Simulation summary

| Crystal | Space group | System | experiment | Functional | Remark | Result |
|---|---|---|---|---|---|---|
| orthorhombic F₂MoO₄Sn | Pmmm | - | - | PBE | - | volume 16 Å³ per atom |
| bismuth sulphide | - | 2D form, fixed Bi₂Se₃ cell | - | PBE | - | electron affinity 5.7 eV |
| tetragonal Ti₂Ru₄RhAl₃ intermetallic | P4mm | (110)-plane biaxial strain: -1.5% | - | PBEsol | - | lattice constant a 3.011 Å; lattice constant c 14.70 Å; density 8.521 g/cm³; mean distance to the nearest neighbour 2.547 Å; shortest distance from Rh to its first shell of neighbours 2.587 Å; longest distance from Rh to its first shell of neighbours 3.011 Å |
| cubic cesium thallium bismuth bromide Cs₂TlBiBr₆ | Fm-3m | (001)-plane biaxial strain: +0.75% | - | PBE | - | energy relative to the unstrained cell 0.452 meV/atom; mean in-plane stress, positive in tension 0.248 GPa |
| rhombohedral cesium aluminum niobium bromide Cs₄AlNbBr₁₂ | R-3m | - | - | SevenNet-l3i5 (machine-learned potential) | - | volume 40 Å³ per atom |
| rhombohedral scandium indium gallium sulfide Sc₂InGaS₆ | R3 | - | - | MACE-MPA-0 (machine-learned potential) | without LO-TO splitting | highest zone-center phonon frequency 319 cm⁻¹ |
| tetragonal beryllium cobalt oxide Be₃CoO₄ | I-42m | - | - | PBEsol | - | hole mass (harmonic mean over directions) 4.953 m_e; largest spin moment on one atom 2.375 μB |
| monoclinic As₃BiCu₄S₄ | Pm | (001)-plane biaxial strain: +1.6%, cell clamped out of plane | - | RPBE+D3 | - | calculated band gap 0.0 eV |
| trigonal lithium silver sulfide Li₂Ag₄S₃ | P-3m1 | - | - | LDA | - | volume 17 Å³ per atom |
| L12 PbPt₃ | Pm-3m | - | volume = 16.71 Å³/atom (diffraction) | EAM (force field) | - | volume 19 Å³ per atom |
| Pb6SnTe7 | R-3 | - | - | SevenNet-0 (machine-learned potential) | - | bulk modulus 38 GPa |
| orthorhombic disilicon dinitride oxide | Cmc2₁ | (100)-plane biaxial strain: +1% | - | WC | - | mean electron effective mass 0.51 electron masses |
| ZnSnSSe | P3m1 | - | - | LDA | - | formation energy -0.5 eV per atom |
| trigonal C₄Si₂Ta₃Ti₃ | P3m1 | - | - | AM05 | doubtful: it includes the strain energy of another functional's geometry | formation energy -0.8 eV per atom |
| tetragonal Ge₂HfO₈Zr | I-4 | (100)-plane biaxial strain: +2.25% | - | PBEsol | - | lattice constant c 10.75 Å; density 7.071 g/cm³; mean distance to the nearest neighbour 1.845 Å; shortest distance from O to its first shell of neighbours 1.786 Å; longest distance from O to its first shell of neighbours 1.793 Å; strain normal to the (100) plane -1.735 % |
| trigonal gallium aluminum nitride Ga₃AlN₄ | P3m1 | - | - | PET-OMat-S (machine-learned potential) | - | volume 11 Å³ per atom |
| PdS₅SeTa₂ | - | 2D form, uniaxial ε = +3% along the shortest lattice translation | - | RPBE | doubtful | work function 5.4 eV |
| orthorhombic MgAl₃ intermetallic | Cmmm | (001)-plane biaxial strain: +3%, cell clamped out of plane | - | PBE+D4 | - | density of states within about 0.2 eV of the Fermi level 0.390 states/eV per atom; mean in-plane stress, positive in tension 4.154 GPa |
| rhombohedral silver tantalum niobium oxide Ag₂TaNbO₆ | R3 | - | - | PBE | - | volume 13 Å³ per atom |
| tetragonal sodium calcium antimonide NaCaSb | P4/nmm | - | - | RPBE | doubtful: it includes the strain energy of another functional's geometry | formation energy -0.7 eV per atom |
| Ta3Nb3C4 | P3m1 | - | - | LDA | - | density 11.26 g/cm³; mean distance to the nearest neighbour 2.147 Å; lattice constant a 3.099 Å; lattice constant c 15.42 Å; mean distance from the Ta site to its first shell of neighbours 2.173 Å |
| orthorhombic gold tin sulfide Au₂SnS₃ | Imm2 | - | - | PBE | - | volume 25 Å³ per atom |
| rhombohedral titanium molybdenum carbide TiMoC₂ | R-3m | under 9 GPa | - | LDA | - | volume 10 Å³ per atom |
| hexagonal tungsten molybdenum nitride WMoN₂ | P6₃/mmc | (0001)-plane biaxial strain: -0.8% | - | PBEsol | - | calculated band gap 0.0 eV |
| hexagonal Al₂BGaN₄ | P-6m2 | - | - | PBEsol+D3(BJ) | - | hole mass (harmonic mean over directions) 0.515 m_e |
| monoclinic silver palladium nickel silicide AgPdNi₂Si₄ | Pm | - | - | BLYP | - | volume 15 Å³ per atom |
| Sc₂SeTe₂ | - | 2D form, uniaxial strain εyy = +2.4%, y in-plane and ⊥ shortest lattice vector | - | MACE-MPA-0 (machine-learned potential) | - | energy relative to the unstrained cell 3.317 meV/atom; uniaxial stress, positive in tension 1.518 N/m |
| hcp elemental iron | P6₃/mmc | uniaxial strain ε = +1.5% along [11-20] | - | PBEsol | doubtful | density of states within about 0.2 eV of the Fermi level 1.253 states/eV per atom; mean Fermi velocity 3.595 10⁵ m/s |
| chalcopyrite zinc germanium diarsenide | - | uniaxially strained by +1.5% along [001], zero transverse strain | unstrained ZnGeAs2 (I-42d): highest zone-centre phonon = 276 cm⁻¹ (room-temperature micro-Raman) | LDA | without LO-TO splitting | highest zone-center phonon frequency 272 cm⁻¹ |
| tetragonal Br₂CsH₂Rb₃ | I4/mmm | - | - | HSE06@PBE | - | calculated band gap 3.7 eV |
| orthorhombic Fe₇Co intermetallic | Cmmm | - | - | PW91 | - | density of states within about 0.2 eV of the Fermi level 0.910 states/eV per atom; spin polarisation near the Fermi level 23.35 %; largest spin moment on one atom 2.467 μB |
| tetragonal O₂PbSeZr | P4/mmm | under 7.5 GPa | - | optB88-vdW | - | mean electron effective mass 0.12 electron masses |